Al3B2NP4 in R3m by PBEsol+D3(BJ) (remark: doubtful: it includes the strain energy of another functional's geometry) → ΔEf -0.37 eV atom⁻¹
monoclinic Fe5Ga in C2/m, +2.4% [010] uniaxial strain, lateral dimensions fixed by r2SCAN → average nearest-neighbour interatomic distance 2.468 Å, minimum distance from Fe to its nearest neighbors 2.456 Å, largest Fe–ligand distance in the first coordination shell 2.973 Å
cubic TiAgIn in F-43m by PBEsol+DMFT → largest local d moment surviving at long times in the paramagnet 0.076 μ_B, max. d-shell μ_inst 1.701 μ_B
cubic SrPbFeBiO6 in F-43m, keeping the SrPbFeNbO6 lattice by SCAN → calculated bandgap energy 0.00 eV
MgZnPt2O6 in R3 by PBEsol → hole effective mass (harmonic mean over directions) 1.843 m₀, Voigt–Reuss–Hill shear modulus 83.32 GPa, Young's modulus E in the Hill approximation 220.2 GPa, ω_max(Γ) of the simulation cell 626.0 cm-1, excess enthalpy over a mechanical mixture of R3c MgPtO3 and R3c ZnPtO3 1.963 meV atom⁻¹, Hill-averaged Poisson ratio 0.322
Bi3SbO2Se4 in Cm by PBEsol → ΔEf -0.62 eV atom⁻¹
Ta2AgPdAl2 in C2/m by r2SCAN+rVV10 → cell volume per atom 15.7 Å^3/atom
InGa2Al3Sb6 in P3m1 by r2SCAN+SOC → ΔEf -0.24 eV atom⁻¹
rhombohedral MgCd3Zn3Se7 in R3m by PET-OMat-S (machine-learned potential) (remark: without LO-TO splitting) → highest phonon wavenumber at q = 0 (without LO–TO splitting) 301 cm-1
tetragonal Ca4GeP in P4/mmm by r2SCAN → c-axis resistivity–mean free path product 26.51 10⁻¹⁶ Ω m²
WC-type molybdenum monophosphide, under biaxial strain of +1.5% in the (11-20) plane by HSE03 (remark: without LO-TO splitting) → highest phonon wavenumber at q = 0 (without LO–TO splitting) 408 cm-1; vs measured: unstrained MoP (P-6m2): highest zone-centre phonon 409 cm⁻¹ (single crystal, Raman at room temperature)
trigonal Zr2SnSe3Te3 in P3m1 by rVV10 → lowest zone-center optical phonon frequency (negative if imaginary) 12.72 cm-1
Ru4S3OCl4 in P3m1 by rVV10 → ΔEf -0.56 eV atom⁻¹
MgTiO3 in Cmc21 by PBEsol → polycrystalline transverse sound velocity 5.047 km s⁻¹, θD from elastic constants 767.4 K; vs measured: MgTiO3 (R-3): Debye temperature 687 K (from elastic constants, from the density and sound velocities measured by Liebermann); MgTiO3 (ilmenite structure, R-3): transverse speed of sound 4.49 km/s (polycrystal)
hexagonal YTlSSe in P-6m2, -1.2% [0001] uniaxial strain by PBEsol → static k value 21.3
cubic cadmium(II) oxide (CdO) in Fm-3m, under biaxial strain of -0.8% in the (001) plane by HISS → cell volume per atom 12.7 Å^3/atom; vs measured: unstrained CdO (Fm-3m): volume 12.95 Å³/atom (diffraction)